## V4GeSiC2 (space group P-6m2)
DFT-r2SCAN results
V/N: 11.5 A^3/atom

## Sc2TcO5 (space group P42/m)
DFT-r2SCAN results
V/N: 11.5 A^3/atom

## RaS·8H2O (space group P2)
r2SCAN+rVV10 results
V/N: 9.2 A^3/atom

## ThCr2Si2-type GdIr2Si2
DFT-r2SCAN results
V/N: 16.6 A^3/atom

## Ga2Se2S (space group Cc)
DFT-r2SCAN results
V/N: 24.3 A^3/atom

## KNiSb (space group P63/mmc)
r2SCAN+rVV10 results
V/N: 27.6 A^3/atom

## FeAu3Cl6 (space group R-3)
r2SCAN+rVV10 results
V/N: 22.9 A^3/atom

## AgMnTe2 (space group I-42d)
DFT-PBE results
V/N: 30.8 A^3/atom

## β-manganese dioxide (space group P42/mnm)
r2SCAN+rVV10 results
V/N: 9.1 A^3/atom
lab value: volume 9.24 Å³/atom (diffraction)

## BeB2N2 (space group P63/mmc)
DFT-r2SCAN results
V/N: 6.1 A^3/atom

## Bi4O7 (space group P21)
DFT-r2SCAN results
V/N: 15.7 A^3/atom
lab value: Bi4O7 (P-1): volume 15.47 Å³/atom (diffraction)

## CaCu4P2 (space group R-3m)
HSEsol results
V/N: 14.5 A^3/atom